Computed values

Compound  Space group  System  Theory  Remark  Ionization energy [eV]  experiment
ordered GaAs0.5Sb0.5 (11-20)  P3m1, #156  8.4 Å slab  vdW-DF2  -  5.0  -
HfO2 (hafnium oxide)  P42/nmc, #137  (1 0 0)-oriented surface, 5.4 Å slab  LDA  -  5.3  -
zinc-blende Si0.5Ge0.5 (1 1 0)  F-43m, #216  H-terminated 9.8 Å slab  PBE  -  4.6  -
4H-silicon carbide (10-10)  -  H-terminated 8.0 Å slab  LDA  -  5.2  -
Br6GeZn  R3, #146  sheet, 5 monolayers  PBEsol+D3  doubtful  6.8  -
high-temperature clinoenstatite (MgSiO3)  C2/c  (001) surface, 9.8 Å film  HSE06@PBE  -  7.5  -
Br4CdPb  P2/m, #10  sheet, 1 layer thick  HSE06@PBE  -  7.3  -
ordered Mo0.5W0.5S2  -  neutral antisite sulfur on the tungsten sublattice in a sheet, 36-atom host supercell  PBEsol  -  5.5  -
Ag2GeS3  Cmc21  (100) surface, 11.7 Å film  PBEsol  -  5.6  -
ordered InSe0.5S0.5  Cm, #8  sheet, 3 monolayers  r2SCAN+D3(BJ)  doubtful  5.7  -
Ge2TeSe  R3m  (11-20) surface, 10.1 Å film  PBE  -  4.9  -
4H-cadmium iodide  P63mc, #186  sheet, 3 monolayers  PBE+D3(BJ)  -  6.2  -
Li2N2Sn (10-11)  P-3m1, #164  10.0 Å slab  PBEsol  -  3.0  -
ZrO2 (zirconia)  P42/nmc, #137  (1 0 0)-oriented surface, 7.2 Å slab  PBEsol  -  6.1  -
CsI3 (cesium triiodide)  Pnma, #62  (0 0 1)-oriented surface, 5.2 Å slab  PW91  -  6.1  -
KS2Sb (0 0 1)  C2/c, #15  5.8 Å slab  PBEsol  -  4.9  -
Bi2Sb4Te9  Cm, #8  sheet, 1 layer thick  r2SCAN+D3(BJ)  -  5.2  -
ordered AlP0.2As0.8 (1 0 0)  Imm2, #44  8.0 Å slab  PBEsol  -  5.5  -
AlAsGaN (11-20)  P3m1, #156  7.1 Å slab  optB88-vdW  -  5.2  -
Al4N5Y (1 0 0)  C2/m, #12  13.0 Å slab  PBEsol  -  5.3  -
GeS2Se2Sn  Pm, #6  sheet, 2 monolayers  PBE+D3(BJ)  doubtful  5.6  -
AsGaInP (11-20)  R3m, #160  4.1 Å slab  PW91  -  5.3  -
α-germanium telluride (11-20)  R3m, #160  10.6 Å slab  PBE  -  4.8  -
ordered Ga0.5Al0.5P (11-20)  P3m1, #156  9.6 Å slab  PBE+D3(BJ)  -  5.6  -
gamma-copper(I) iodide (1 1 0)  -  6.3 Å slab  PBE+D3(BJ)  -  4.9  CuI (F-43m): ionisation energy 6 eV (photoemission threshold)
Sb2Te3  R-3m  sheet, 2 layers  r²SCAN  -  4.7  -
orthorhombic germanium selenide  -  sheet, 1 layer thick  PBE  -  4.5  GeSe (orthorhombic (GeS-type, Pnma)): ionisation energy 5.47 eV (photoemission)
GeSc2Se2Te2 (0 1 0)  Imm2, #44  8.5 Å slab  PBE  -  4.7  -
Al2InGa2P3As2  Cm  (010) surface, 6.0 Å film  PBE  -  5.3  -
Ge6PbS3Se5Sn  -  sheet  PBE  doubtful  4.7  -
Bi2Sb2SeTe5  Cm, #8  sheet, 2 monolayers  optB86b-vdW  doubtful  5.0  -
wurtzite gallium phosphide (10-10)  P63mc, #186  16.8 Å slab  PBE+D3(BJ)  -  5.2  GaP (F-43m): ionisation energy 6.01 eV